DFT results

laurite (ruthenium(IV) sulfide) by GGA-PBEsol (remark: without LO-TO splitting) -> top zone-centre optical mode 438 cm-1
In (I4/mmm), +1% biaxial strain in the (110) plane by PET-OMAD-S (machine-learned potential) (remark: doubtful) -> volume per atom 25.6 Å^3/atom [measured: unstrained In (I4/mmm): volume 25.49 Å³/atom (diffraction)]